Calculated properties

Within rev-vdW-DF2, Pb7GeO8 (space group Cm, No. 8) is found to have a computed min. direct gap of 1.171 eV.
Within revTPSS, In2SbBi (space group P4mm, No. 99) (+1.2% biaxial strain in the (110) plane) (remark: doubtful) is found to have a mean density of states in a window of roughly ±0.2 eV centred on EF of 0.317 states/eV per atom.
ordered InTe0.25Se0.5S0.25 (space group R3m, No. 160) (-2.25% biaxial strain in the (0001) plane) was studied in PBE+D3(BJ), where its average electron effective mass equals 0.09 m0.
LaBiIn2O6 (space group P-3m1) was studied in PBEsol, where its cell parameter a equals 3.771 Å, its cell parameter along the c axis equals 12.43 Å, its theoretical density equals 7.309 g cm⁻³, its mean nearest-neighbor separation equals 2.167 Å, its minimum first-shell coordination distance d_min of In equals 2.083 Å and its longest In bond length in the first coordination shell equals 2.177 Å.
CrMoN2 (space group P4/mmm, No. 123) was studied in PBEsol (remark: without LO-TO splitting), where its top zone-centre optical mode equals 511 cm^-1.
An isolated sheet of GeSb2Se2Te2 (+0.75% uniaxial strain along a shortest lattice vector) was studied in PBEsol, where its ΔE vs. the undeformed cell equals 0.238 meV/atom and its uniaxial stress (tension positive) equals 0.642 N/m.
Within optB86b-vdW, C36 TaCo2 (space group P63/mmc, No. 194) is found to have a computed band gap Eg of 0.0 eV.
Within vdW-DF-cx, Co4InBi (space group P-6m2) is found to have a total magnetic moment per atom of 0.6 μ_B/atom.
ordered Cd0.5Hg0.5S (space group P3m1, No. 156) (+1.5% biaxial strain in the (0001) plane, other dimensions held) was studied in Stillinger-Weber (force field) (remark: without LO-TO splitting), where its top zone-centre optical mode equals 360 cm^-1.
wurtzite ZnSe (space group P63mc) (+1.5% biaxial strain in the (0001) plane) was studied in PBEsol, where its strain along the (0001) plane normal equals -0.890 %.
Within PET-OMat-S (machine-learned potential), GaCl2 (space group Pnna) is found to have a mean atomic volume of 32 Å^3/atom. Experimentally, it has a volume of 27.92 Å³/atom (diffraction).
Within PBEsol, MnSnTi2O6 (space group R3, No. 146) is found to have a total magnetic moment per atom of 0.5 μ_B/atom.
Within optB88-vdW, Sn2Pd (space group I4/mmm, No. 139) is found to have a mean atomic volume of 23 Å^3/atom. Experimentally, Sn2Pd (I41/acd) has a volume of 21.37 Å³/atom (diffraction).
Within PBE, Rb2SnF6 (space group P-3, No. 147) (+3.6% shear strain between [0001] and [1-100]) (remark: doubtful) is found to have a hole conductivity effective mass (directional harmonic mean) of 8.551 m0.
Hf2Ta5C7 (space group I4/mmm) (+3% uniaxial strain along [110], other dimensions held) was studied in PBE, where its mean nearest-neighbor separation equals 2.243 Å, its minimum first-shell coordination distance d_min of Hf equals 2.263 Å and its longest Hf bond length in the first coordination shell equals 2.331 Å.
Within HSE06@PBE, orthorhombic MgGeN2 (space group Pna21) (-2.25% biaxial strain in the (001) plane, other dimensions held) is found to have a computed min. direct gap of 4.258 eV. Measurements on MgGeN2 (Pna21) find a band gap of 4.28 eV (film, optical transmittance).